First-principles data

[PBE+D3(BJ)] InSbSe2Te in R3m: theoretical direct gap Eg,dir = 1.004 eV
[optB88-vdW] Cr2O3 in R-3c: theoretical direct gap Eg,dir = 1.591 eV; vs lab value: Cr2O3 (corundum, R-3c): smallest direct gap 3.2 eV (film, 300 K, UV-Vis-IR absorption)
[PBE0@PBE] Mo2S3Se in P3m1, -3% [0001] uniaxial strain, lateral dimensions fixed: theoretical direct gap Eg,dir = 2.449 eV
[HSE06@PBE] Al2SSe in Pmn2_1, +1% [001] uniaxial strain, lateral dimensions fixed: theoretical direct gap Eg,dir = 2.463 eV
[HSE06] Hf2S8TiZr in I-42m: theoretical direct gap Eg,dir = 1.636 eV
[PBE0@PBE] GaO6Y3 in Cmc2_1, +1% [001] uniaxial strain, lateral dimensions fixed: theoretical direct gap Eg,dir = 6.397 eV; vs lab value: unstrained GaO6Y3 (Cmc21): band gap 5.49 eV (powder, UV-visible absorption)
[B3LYP] S in P3221, at 4.5 GPa: theoretical direct gap Eg,dir = 2.836 eV
[r2SCAN] Bi2O8PTa in Cm: theoretical direct gap Eg,dir = 3.528 eV
[LDA] LiInO2 in R-3m: theoretical direct gap Eg,dir = 2.688 eV
[HSE06@PBE] Ge5N8Si in I-4, [100]–[001] shear strain: +6.75%: theoretical direct gap Eg,dir = 3.108 eV
[HSE06@PBE] CdCs2O6S2 in R-3m: theoretical direct gap Eg,dir = 5.187 eV
[GW (G₀W₀@PBEsol)] B2 IRb: theoretical direct gap Eg,dir = 5.761 eV; vs lab value: IRb (rocksalt, Fm-3m): band gap 6.0 eV (80 K, direct, Γ15(3/2)-Γ1 interband threshold, optical absorption)
[HSE03] BiSbO4 in Cmmm: theoretical direct gap Eg,dir = 2.878 eV
[PBE] GeSb4SnTe8 in Cm, +1% uniaxial deformation along [001] (remark: doubtful: the gap is so narrow that the bands may be crossed or inverted): theoretical direct gap Eg,dir = 0.171 eV
[PBE] AlGaInSb3 in Cm: theoretical direct gap Eg,dir = 0.347 eV
[PBE] Ba2O3Sr in P-3m1, under 3 GPa pressure: theoretical direct gap Eg,dir = 2.342 eV
[HSE06] In3N7Sc4 in C2/m, +2% [010] uniaxial strain, lateral dimensions fixed: theoretical direct gap Eg,dir = 2.847 eV
[HSE06@PBE] BiSbSTe2, sheet, +4.5% biaxial strain in its plane: theoretical direct gap Eg,dir = 1.346 eV
[PBE+D3] CdF8Sr3 in Pm-3m: theoretical direct gap Eg,dir = 4.945 eV
[LDA] AlB2In3N6 in P31m: theoretical direct gap Eg,dir = 0.921 eV
[PBE] AlAs3Ga2 in Imm2, +0.8% biaxial strain parallel to (001): theoretical direct gap Eg,dir = 0.767 eV
[PBEsol] TiSiO4 in F222, on the lattice of SnSiO4: theoretical direct gap Eg,dir = 3.541 eV
[HSEsol] rock-salt ClCs: theoretical direct gap Eg,dir = 6.003 eV; vs lab value: ClCs (Pm-3m): band gap 8.3 eV
[PBE0] GeO6SiTi in P2, -3.6% [001] uniaxial strain, lateral dimensions fixed: theoretical direct gap Eg,dir = 6.963 eV
[PBE] AsBeLi in P4/nmm, +2% uniaxial deformation along [100]: theoretical direct gap Eg,dir = 1.172 eV
[GW (G₀W₀@PBE)] K2NbO6Ta in P4mm: theoretical direct gap Eg,dir = 3.005 eV
[HSE06@PBE] SiO2 in Pna21, +3% biaxial strain in the (001) plane: theoretical direct gap Eg,dir = 7.239 eV; vs lab value: unstrained SiO2 (P42/mnm): optical gap 8.75 eV (single crystal, 290 K, optical absorption threshold)
[HSE06@PBE] Ba3SrTa2O9 in P-3m1, +1% biaxial strain in the (11-20) plane: theoretical direct gap Eg,dir = 5.279 eV
[HSE06@PBE] PtS4Se2W2 in Cm: theoretical direct gap Eg,dir = 0.892 eV
[LDA] AlBN2 in Aem2: theoretical direct gap Eg,dir = 3.248 eV
[GW (G₀W₀@PBE)] cubic perovskite AlBiO3: theoretical direct gap Eg,dir = 2.530 eV
[HSE06@PBE] Ca2FN in P-3m1: theoretical direct gap Eg,dir = 2.580 eV